Calculated properties

[BLYP] Sr6MgAg [I4/mmm], (1 0 0) facet, film 11.4 angstroms in thickness: calculated bandgap energy = 0.00 eV
[HSE12s] Mg2MnCdS2Te2 [Cm]: calculated bandgap energy = 2.35 eV
[HISS] Ag4CuZn5 [P4/mmm], (1 1 0) facet, film 6.3 angstroms in thickness: calculated bandgap energy = 0.00 eV
[rev-vdW-DF2] Ca6SO2Cl6 [P-31m]: calculated bandgap energy = 3.78 eV
[HSE06] Ca3Mg2Zn2, film, in (100) orientation,, ~11 Å thick, indexed on the ordered crystal's axes, outermost Mg replaced by Cd: calculated bandgap energy = 0.00 eV
[r²SCAN+D3(BJ)-ATM+SOC] CdHgS2 [Pna21]: calculated bandgap energy = 0.69 eV
[r2SCAN] HfRh3 [Pm-3m]: calculated bandgap energy = 0.00 eV; vs observed: band gap = 0 eV (Cu3Au type, a metal, no gap)
[HSE06] Li2OsCl6 [R-3], nanosheet, 1-layer-thick film (remark: doubtful): calculated bandgap energy = 1.40 eV
[mBEEF] full-Heusler YPd2Sn: calculated bandgap energy = 0.00 eV; vs observed: band gap = 0 eV (D0_3 (BiF3 type), a metal, no gap)
[OFR2] RbKCl2 [Fm-3m], (1 1 0) facet, film 10.8 angstroms in thickness: calculated bandgap energy = 4.44 eV
[HSE06+D3(BJ)] NiTa2S6 [C2/m] (remark: doubtful): calculated bandgap energy = 0.34 eV
[PBEsol+DMFT] Pt5NiGeSi2 [I-4m2]: calculated bandgap energy = 0.00 eV
[HSE12s] Rh2ZnSn4 [R-3m], (10-11) surface, 3.7 Å film: calculated bandgap energy = 0.00 eV
[HSEsol] TaRh3 [P6_3/mmc]: calculated bandgap energy = 0.00 eV
[PBEsol] TiW [Cmme], (0 1 0) facet, film 6.8 angstroms in thickness: calculated bandgap energy = 0.00 eV
[PBEsol] MgGa3 [Pm-3m], (1 1 1) facet, film 7.2 angstroms in thickness: calculated bandgap energy = 0.00 eV
[r²SCAN+D3(BJ)] Eu3Bi2S4F4 [I4/mmm], sheet, 2 layers: calculated bandgap energy = 0.00 eV
[HSE03] SrNiCu2Ga4 [R-3m], (10-10) surface, 3.6 Å film: calculated bandgap energy = 0.00 eV
[r2SCAN] ZnCd4Se5 [I-4]: calculated bandgap energy = 1.14 eV
[HSE06] Tl2HgGeTe4 [I-42m]: calculated bandgap energy = 0.71 eV
[GW (G₀W₀@r²SCAN)] Ca2NH [R-3m], (11-20) facet, film 3.5 angstroms in thickness: calculated bandgap energy = 2.50 eV
[SG4] Mo: calculated bandgap energy = 0.00 eV; vs observed: band gap = 0 eV (a metal, no gap)
[HSE06] Th2N2Se [P-3m1], (11-20) facet, film 6.0 angstroms in thickness: calculated bandgap energy = 2.17 eV
[HSE12] Fr2Na3Br5 [C2/m]: calculated bandgap energy = 5.24 eV
[PBEsol] Fe3Ni [R-3m], (0001) surface, 6.5 Å film: calculated bandgap energy = 0.00 eV
[HSE06] LaTaN2O [Pbcm], (0 1 0) facet, film 11.2 angstroms in thickness: calculated bandgap energy = 2.59 eV; vs observed: bulk LaTaN2O (monoclinic perovskite, C2/m): band gap = 1.95 eV (powder, UV-vis diffuse reflectance)
[HISS] In2SiS2Se [P-1]: calculated bandgap energy = 1.84 eV
[PBEsol] CsAuClF2 [C2/m]: calculated bandgap energy = 1.31 eV
[PBEsol] Ni2AuSn4 [C2/m]: calculated bandgap energy = 0.00 eV
[MS-B86bl] Tm2Pd2In [P4/mbm]: calculated bandgap energy = 0.00 eV
[HSE06] CaCu2Al [R3m]: calculated bandgap energy = 0.00 eV
[optB88-vdW] La5PSe4 [I4/mmm], (001) surface, 15.0 Å film: calculated bandgap energy = 0.00 eV